crystal & space group & system & method & remark & result & measured \\
\hline
CoSb2-type IrN$_{2}$ & - & Te dopant on an Ir site, substituted fraction x = 1/16 & r²SCAN & doubtful & substitutional energy 3.8 eV & - \\
tetragonal Fe$_{9}$Co$_{2}$Pt & #123 & neutral Pt-on-Fe antisite defect (next to 4 Co and 10 Fe), 24-atom supercell, elemental reference states & DFT-LDA & doubtful: it includes the strain energy of another functional's geometry & energy of formation -0.4 eV & - \\
La9Co2Sn3 & P-3m1 & neutral La vacancy (13-fold site), 28-atom cell & r²SCAN & - & largest displacement of a host atom 0.495 Å & - \\
MgPb3S4 & R-3m & - & GGA-PBEsol & - & ΔE$_{f}$ -0.8 eV/atom & - \\
BaPdO3 & P63mc & (11-20) surface, 11.3 Å film & HSE & - & calculated min. direct gap 3.065 eV & - \\
rhombohedral BiSb$_{2}$Te$_{4}$ & #166 & 2D sheet, 1-layer & DFT-LDA & doubtful: differences from other cells or methods may come from unequal k-meshes, smearings or other settings & cleavage energy 0.4 J m-2 & - \\
monoclinic Pt$_{2}$STe$_{3}$ & #12 & - & HSE06+D3(BJ) & - & mean density of states in a window of roughly ±0.4 eV centred on E$_{F}$ 0.158 states/eV per atom & - \\
FeCoNiAl & F-43m & neutral Ni-on-Fe antisite, 32-atom cell, from the pure elements & HSE & doubtful: it includes the strain energy of another functional's geometry & energy of formation 0.6 eV & - \\
alpha-cristobalite BeF$_{2}$ & - & (001) surface, film thickness 8.3 Å & WC & - & electron affinity χ 1.8 eV & - \\
Rb2LiCoCl6 & P-3m1 & neutral H interstitial, 30-atom cell & GGA-PBEsol & - & net spin magnetic moment per cell 1 μB; largest on-site spin moment 0.934 μB & - \\
monoclinic Li$_{2}$MnF$_{5}$ & #15 & neutral Li self-interstitial, periodic cell with 32 atoms & r²SCAN+rVV10 & - & net spin magnetic moment per cell 1 μB; largest on-site spin moment 4.289 μB & - \\
Ti2Pt3Zn2 & R-3m & (10-11) surface, 11.2 Å film & optB88-vdW & - & mean density of states in a window of roughly ±0.2 eV centred on E$_{F}$ 0.585 states/eV per atom & - \\
CsBr & - & slab cut parallel to the (10$\bar{1}$0) plane, around 13 angstroms thick, outermost cesium swapped out for potassium & DFT-LDA & - & ionization energy 5.4 eV & - \\
YNb2B6 & - & (10-10) film, about 14 Å thick ({11-20} on the underlying hexagonal axes), with Cr for the outermost Nb & GGA-PBEsol & - & net magnetization 0.1 μB per atom & - \\
Cs3TaO4 & I-42m & (100) surface, 9.2 Å film & HSE12s & - & ionization energy 5.4 eV & - \\
tetragonal TaRuRhGa & #119 & Ge dopant on a Ga site, substituted fraction x = 1/8 & GGA-PBEsol & - & mean density of states in a window of roughly ±0.4 eV centred on E$_{F}$ 0.331 states/eV per atom & - \\
monoclinic Se$_{2}$S & #4 & neutral S-on-Se antisite defect (site 1 of 2), supercell of 48 atoms, under sulfur-rich conditions & DFT-LDA & doubtful: it includes the strain energy of another functional's geometry & energy of formation -0.2 eV & - \\
cubic Nb$_{4}$VMo$_{3}$Cr$_{16}$ & #215 & - & MS-PBEl & - & mean density of states in a window of roughly ±0.4 eV centred on E$_{F}$ 1.166 states/eV per atom & - \\
trigonal Co$_{5}$Ag$_{2}$Cu & #156 & - & GGA-PBEsol & - & C13 101.7 GPa; C33 300.6 GPa; C44 51.54 GPa; largest on-site spin moment 1.748 μB; Voigt-Reuss-Hill Poisson ratio ν$_{VRH}$ 0.335 & - \\
monoclinic Hf$_{3}$N$_{4}$ & #12 & (001) surface, film thickness 16.2 Å & GGA-PBEsol & - & calculated energy gap 1.0 eV & bulk Hf3N4 (cubic Th3P4 type, I-43d): band gap = 1.8 eV (nearly direct; spectroscopy combined with theory, soft X-ray spectroscopy) \\
beta-WP$_{2}$ & - & Au dopant on a W site, substituted fraction x = 1/12 & r²SCAN+rVV10 & doubtful: it includes the strain energy of another functional's geometry & substitutional energy 3.6 eV & - \\
hexagonal Sc$_{3}$As$_{2}$Te & #194 & neutral Te-on-Sc antisite defect (next to 3 As and 3 Te), 48-atom supercell, elemental reference states & TM & doubtful: it includes the strain energy of another functional's geometry & energy of formation 4.5 eV & - \\
CaAl2Te4 & Cccm & Bi substituting for Te (site 2 of 2), 1 in 16 & HSE & doubtful: it includes the strain energy of another functional's geometry & substitutional energy 2.1 eV & - \\
RuOsTe4 & P2/m & neutral Ru vacancy, 24-atom cell, from the pure elements & HSE & doubtful: it includes the strain energy of another functional's geometry & energy of formation 3.1 eV & - \\
La3NOS2 & C2/m & - & r²SCAN & - & ΔE$_{f}$ -2.7 eV/atom & - \\
hexagonal NaO & #194 & neutral Cu in an interstitial position, supercell of 32 atoms, under oxygen-rich conditions & r²SCAN+D3(BJ) & - & energy of formation 2.0 eV & - \\
GeCu2O4 & C2/c & Cr substituting for Ge, 1 in 4 & MGGAC & - & net spin magnetic moment per cell 2.003 μB; largest on-site spin moment 1.801 μB & - \\
monoclinic Pt$_{2}$Pd$_{2}$Ni$_{5}$ & #12 & (100) surface, film thickness 10.4 Å & AM05 & doubtful: it includes the strain energy of another functional's geometry & γ$_{surf}$ 2.5 J m-2 & - \\
cubic Ba$_{2}$ZrSnO$_{6}$ & #225 & - & HSE & - & calculated largest spacing between adjacent energy levels near the Fermi level 5.942 eV; calculated electronic gap between occupied and empty levels 5.942 eV & BaZr0.5Sn0.5O3 (alloy, Pm-3m): band gap = 4.2 eV (UV-vis diffuse reflectance at room temperature) \\
LaYIr2P2O2 & P4mm & S substituting for P (site 1 of 2), 1 in 8 & r²SCAN & - & mean density of states in a window of roughly ±0.4 eV centred on E$_{F}$ 0.201 states/eV per atom & - \\
tetragonal Ga$_{2}$PSb & #122 & (110) surface, film thickness 4.1 Å & HSE & - & calculated energy gap 2.1 eV & - \\
monoclinic CuSeO$_{4}$ & #15 & Te dopant on a Se site, substituted fraction x = 1/6 & r²SCAN & - & unit cell dimension a 7.937 Å; b-axis length 5.782 Å; c 7.717 Å; mean distance between the dopant and its 4 nearest neighbours 1.827 Å; relative change in mean atomic volume 2.710 % & - \\